[PBEsol] rock-salt HfN, +2% uniaxial strain along [001]: ab-plane ρ × λ = 6.440 10⁻¹⁶ Ω m², product of resistivity and electron mean free path along the c direction = 6.797 10⁻¹⁶ Ω m², E_strain = 7.704 meV atom⁻¹, stress along the uniaxial loading direction (positive for tension) = 10.63 GPa
[r2SCAN] CrSi2 [P6422]: lattice parameter along the a axis = 4.366 Å, c-axis length = 6.317 Å, D_calc = 5.167 g/cm^3, average nearest-neighbor distance = 2.453 Å [experiment: a = 4.426, c = 6.375 Å (single crystal, grown from tin flux, composition CrSi1.96), density = 4910 kg/m³ (C40)]
[PBEsol] rock-salt MgS (remark: without LO-TO splitting): highest-frequency Γ mode without LO–TO splitting = 244 cm-1 [experiment: highest zone-centre phonon = 240 cm⁻¹ (infrared spectroscopy)]
[PBEsol] kotulskite (PdTe) [#194], -2.4% uniaxial strain along [0001]: room-temperature resistivity = 20 μΩ·cm [experiment: unstrained PdTe (NiAs-type hexagonal, P63/mmc): resistivity = 61.7 μΩ cm (single crystal, 300 K, four-probe resistivity)]
[LDA] cristobalite-like GeSe2 [I-42d] (remark: doubtful: it relaxed to a cell whose proportions differ from the given one's by over 8%): mean atomic volume = 25 Å³/atom
[GW (G0W0@LDA)] rock-salt BaS [Fm-3m]: calculated energy gap = 3.6 eV [experiment: band gap = 3.8 eV (rock salt)]
[PBEsol] TaNi2 [#139], -1% uniaxial strain along [110]: electronic density of states near the Fermi level (within about 0.2 eV) = 0.441 states/eV per atom, avg. Fermi velocity v_F = 4.181 10⁵ m/s, Drude plasma energy ħω_p averaged over directions = 4.279 eV, orientationally averaged ρλ figure of merit = 12.72 10⁻¹⁶ Ω m², E_strain = 1.487 meV atom⁻¹, stress along the uniaxial loading direction (positive for tension) = -3.674 GPa
[PET-OMat-S (machine-learned potential)] BeZn2S2Se [#156], -1.5% biaxial strain in the (0001) plane: Tr(κ_L)/3 at 300 K = 10.03 W/(m·K), lattice thermal conductivity κ_⊥ (normal to c) at 300 K = 11.15 W/(m·K), κ_L along the c axis at 300 K = 7.796 W/(m·K), isotropic average of the lattice thermal conductivity tensor at 300 K in the absence of isotopic disorder = 10.45 W/(m·K)